DFT results

According to DFT-r2SCAN, Mn6Cu3Ga (space group C2) has an enthalpy of formation of -0.07 eV atom⁻¹. At the DFT-PBEsol level, CoNiCu (space group P-3m1) shows a bulk modulus K of 212 GPa. At the r²SCAN+U level, the (010) surface of Mn5SiO12 (space group Cmmm) shows an E_surf of 1.25 J m-2. According to DFT-r2SCAN, Bi2IrTe5 (space group P-1) has an average volume per atom of 33.5 A^3/atom. At the r²SCAN+U level, FeCuBaF6 (space group P212121, orthorhombic) (remark: the magnetic order is undecided) shows a total magnetic moment per atom of 0.00 Bohr magnetons per atom. According to DFT-r2SCAN, ZnNi4Fe3 (space group P4/mmm, tetragonal) has a maximum on-site magnetic moment of 3.03 μ_B, a magnetisation μ0M of 1.45 T, a modulus of the electron spin polarization P(EF) of 49 % and an energy gain of the FM state over the most stable alternative spin configuration of 48 meV per magnetic atom. At the r²SCAN+rVV10 level, NaInSe2 (space group R-3m) shows an average volume per atom of 23.7 A^3/atom. In experiments on it, the volume is 23.79 Å³/atom (diffraction). According to DFT-r2SCAN, Rh3ScO6 (space group Pca21, orthorhombic) has a mass density of 7.03 g/cc, an energy relative to competing phases of 28 meV/atom and an E_coh per atom of 5.35 eV atom⁻¹. According to DFT-r2SCAN, the (0001) Fe4NaN4 surface (space group R-3m, rhombohedral) has a workfunction of 2.06 eV. According to r²SCAN+rVV10, WSr3Te5 (space group P-1, triclinic) has an average volume per atom of 33.5 A^3/atom. At the DFT-r2SCAN level, Cu3RuSi3 (space group P1, triclinic) shows a mass density of 6.96 g/cc, an energy relative to competing phases of 78 meV/atom and an E_coh per atom of 4.78 eV atom⁻¹. At the DFT-r2SCAN level, ZnAgCoMoVSi (space group P1, triclinic) shows an average volume per atom of 13.4 A^3/atom. According to DFT-r2SCAN, ReTaB (space group P-62m, hexagonal) has a mass density of 16.70 g/cc, an energy relative to competing phases of 33 meV/atom, an E_coh per atom of 7.84 eV atom⁻¹ and a total DOS at the Fermi energy of 0.22 per eV per atom. According to r²SCAN+rVV10, Sb2SiTe5 (space group P-3, trigonal) has a mass density of 5.83 g/cc, an energy relative to competing phases of 25 meV/atom, an E_coh per atom of 2.97 eV atom⁻¹ and a total DOS at the Fermi energy of 0.28 per eV per atom. According to DFT-r2SCAN, Os16Ta27C26 (space group P-3, trigonal) (spin-unpolarized) has a mass density of 16.52 g/cc, an E_coh per atom of 8.34 eV atom⁻¹ and a total DOS at the Fermi energy of 0.407 per eV per atom. At the r²SCANh level, W2Mg3H18 (space group P-3, trigonal) shows a theoretical electronic band gap of 5.32 eV. According to DFT-r2SCAN, TcFeRuSi (space group F-43m) has a shear modulus μ of 136 GPa and a Young modulus of 349 GPa. At the DFT-r2SCAN level, LiBSe2O8 (space group P-4, tetragonal) shows a total magnetic moment per atom of 0.00 Bohr magnetons per atom. At the DFT-r2SCAN level, the (110) Al2CoMn surface (space group P4/mmm, tetragonal) shows a workfunction of 4.72 eV. At the DFT-r2SCAN level, the (211) surface of Li2(OH)Cl (space group Pnma) shows an E_surf of 0.28 J m-2. At the DFT-r2SCAN level, Nb7Fe4Ge2 (space group C2/m) shows a shear modulus μ of 91 GPa and a Young modulus of 234 GPa. At the r²SCAN+rVV10 level, InPtS4 (space group P-3, trigonal) shows a mass density of 5.32 g/cc. According to DFT-r2SCAN, Ru3B4 (space group P63/mmc, hexagonal) has a bulk modulus K of 318 GPa. According to DFT-r2SCAN, PtBa2SiO6 (space group C2/c, monoclinic) has an enthalpy of formation of -2.33 eV atom⁻¹.